* scheelite-type YAsO4: r²SCAN (remark: without LO-TO splitting) ω_max(Γ) 828 1/cm; vs experiment: YAsO4 (I41/amd): highest zone-centre phonon = 896 cm⁻¹ (Raman)
* VSe2 (R3m), at p = 1 GPa: PBEsol+SOC average DOS within approximately ±0.2 eV of the Fermi level 0.498 states/eV per atom, largest local magnetic moment (spin contribution) 0.799 μ_B, magnitude of the largest atomic orbital magnetic moment 0.003 μ_B